DFT results

HfPt₂S₃Se₃ (Cm, no. 8)
functional: HISS+SOC
calculated smallest direct gap: 1.923 eV

Cs2RbBr3 (P-3m1)
functional: HSE06 hybrid DFT
calculated smallest direct gap: 5.408 eV

HGaO₂ (R3̄m, no. 166), same cell size and shape as HAlO₂
functional: HSE06 hybrid DFT
calculated smallest direct gap: 6.549 eV
experiment: HGaO2 (Pnma): band gap = 4.9 eV (nanostructure, UV-vis absorption)

HfPtSi (F-43m), +2% uniaxial strain along [001], other dimensions held
functional: PBE0
calculated smallest direct gap: 3.604 eV

platinous sulfide (PtS) (P4₂/m, no. 84), (001) biaxial strain, ε = +1.5%
functional: LAK
calculated smallest direct gap: 0.450 eV
experiment: unstrained PtS (P42/mmc): optical gap = 1.4 eV (at an unstated temperature, by diffuse reflectance)

sodium metatantalate (NaTaO₃) (Cmmm, no. 65)
functional: DFT-LDA
calculated smallest direct gap: 2.820 eV
experiment: NaTaO3 (orthorhombic, Pnma): band gap = 4.1 eV (direct)

KScS₂ (R3̄m, no. 166)
functional: WC
calculated smallest direct gap: 2.407 eV

Lu2O2S (P-3m1)
functional: HSE06 hybrid DFT
calculated smallest direct gap: 4.234 eV
experiment: optical gap = 4.48 eV (at an unstated temperature, by diffuse reflectance, on a powder)

TiF₂Cl₂ (P2/c, no. 13), at p = 4.5 GPa
functional: HSE06+D3(BJ)
calculated smallest direct gap: 4.005 eV

GaAl4N5 (R3m), at 4 GPa
functional: GGA-PBEsol
calculated smallest direct gap: 3.279 eV

ZnAlBO₄ (I4̄, no. 82), +1.6% biaxial strain parallel to (001), zero out-of-plane strain
functional: vdW-DF-cx
calculated smallest direct gap: 4.166 eV

YSc₅AlN₇ (R3m, no. 160), -2% strain applied along the [11̄00] axis
functional: HSE06 hybrid DFT
calculated smallest direct gap: 1.921 eV
energy relative to the unstrained cell: 5.355 meV/atom
uniaxial stress, positive in tension: -7.691 GPa